According to r2SCAN, ZnPtCaGe2 in I-4m2 has a volume of 18.6 Å³/atom.
According to r²SCAN+rVV10, Ba2PtAs3 in Fmmm has a volume of 27.1 Å³/atom.
At the r²SCAN+rVV10 level, C13H17ClN4O3 in P-1 shows a volume of 8.8 Å³/atom.
According to r2SCAN, MgV2Ga4 in I4/mmm has a volume of 15.9 Å³/atom.
According to r2SCAN, potassium lutetium double phosphate in P21/m has a volume of 14.4 Å³/atom. In the lab, K3Lu(PO4)2 (P-3) shows a volume of 14.68 Å³/atom (diffraction).
At the r2SCAN level, AlPtNi4 in C2/m shows a volume of 11.8 Å³/atom.
According to r²SCAN+rVV10, BiZrCl2 in P-1 has a volume of 26.8 Å³/atom.
At the r2SCAN level, Au3Cu8Hf in R3m shows a volume of 13.6 Å³/atom.
At the r2SCAN level, Zr2Ru5B2Sb in P4/mbm shows a volume of 13.9 Å³/atom.
According to r²SCAN+U+rVV10, MnGaCl5 in C2/c has a volume of 25.9 Å³/atom.
At the r2SCAN level, Ga3Ag5 in Pmm2 shows a volume of 17.0 Å³/atom.
At the r2SCAN level, La3Ir2In4 in P-6 shows a volume of 25.0 Å³/atom.
At the r2SCAN level, Sc2CoAgGa4 in Amm2 shows a volume of 16.4 Å³/atom.
At the r²SCAN+rVV10 level, Sr3USc2As6 in C2/m shows a volume of 25.6 Å³/atom.
At the r2SCAN level, Ru4LaB4 in P42/n shows a volume of 12.7 Å³/atom. In experiments on it, the volume is 12.68 Å³/atom (diffraction).
According to r²SCAN+rVV10, C12H16Cl4N2Pd in C2/m has a volume of 11.2 Å³/atom. In experiments on it, the volume is 11.72 Å³/atom (173 K, diffraction).